Computed values

With PET-MAD-S 1.6 (machine-learned potential), we obtain for CdHg3S3Se [#38] a volume per atom of 26.8 Å^3/atom. With SevenNet-l3i5 (machine-learned potential), we obtain for PbNb2S6 [#162] a volume per atom of 24.4 Å^3/atom. Calculations on NiMo5 [#65] with r²SCAN yield a volume per atom of 15.0 Å^3/atom. With rVV10, we obtain for C9H5N [P-1] a volume per atom of 10.8 Å^3/atom. In the lab, C9H5N (P-1) shows a volume of 11.57 Å³/atom (173 K, diffraction).